Simulation summary

crystal & symmetry & case & observed & method & volume [Å3/atom] \\
\hline
orthorhombic CO2 & Pbcn & under 1 GPa & CO2 (Pa-3) at ambient pressure: volume = 14.82 Å³/atom (150 K, diffraction) & HSE06+D3 & 13.9 \\